Computed values

## NbZr3B8 (space group P6/mmm, No. 191)
PET-MAD-S 1.6 (machine-learned potential) results
atomic volume: 10.0 A^3/atom

## HgCd2Zn3S6 (space group Pm, No. 6)
Stillinger-Weber (force field) results
atomic volume: 22.2 A^3/atom

## Li2TaNbO6 (space group R3)
DFT (PBE) results
atomic volume: 10.9 A^3/atom

## LiBGeO4 (space group I-4, No. 82)
DFT (PBE) results
atomic volume: 10.3 A^3/atom
observed: volume = 9.99 Å³/atom (diffraction)

## AlHf3N (space group Cmcm, No. 63)
MACE-MPA-0 (machine-learned potential) results
atomic volume: 16.6 A^3/atom

## ordered Sn0.25Si0.25Ge0.5 (space group Fmm2, No. 42)
DFT (PBEsol) results
atomic volume: 26.3 A^3/atom

## β-HgS (space group F-43m)
Stillinger-Weber (force field) results
atomic volume: 25.1 A^3/atom
observed: volume = 25.05 Å³/atom (diffraction)

## hexagonal germanium(IV) oxide
DFT (PBEsol) results
atomic volume: 13.6 A^3/atom
observed: volume = 13.53 Å³/atom (diffraction)

## Ge2BiSbS5 (space group Cm, No. 8)
DFT (LDA) results
atomic volume: 22.7 A^3/atom

## Ga3Al5Te2Se3S3 (space group P3m1, No. 156)
PET-OMat-S+D3(BJ) (machine-learned potential) results
atomic volume: 24.6 A^3/atom

## ScSbSe2Te (space group R3m)
DFT (LDA) results
atomic volume: 25.8 A^3/atom

## B1 silver monochloride
PET-OMAD-S+D3(BJ) (machine-learned potential) results
atomic volume: 19.3 A^3/atom
observed: volume = 21.33 Å³/atom (diffraction)

## ordered CuBr0.75Cl0.25 (space group P-43m, No. 215)
DFT (PBEsol) results
atomic volume: 21.0 A^3/atom

## indium metal (space group Im-3m, No. 229)
DFT (PBE) results
atomic volume: 27.8 A^3/atom
observed: In (I4/mmm): volume = 26.02 Å³/atom (diffraction)

## SnTiPbSrO6 (space group F-43m, No. 216)
DFT (PBE) results
atomic volume: 13.2 A^3/atom

## WTi2Si2Ge4 (space group C2, No. 5)
DFT (r2SCAN) results
atomic volume: 14.9 A^3/atom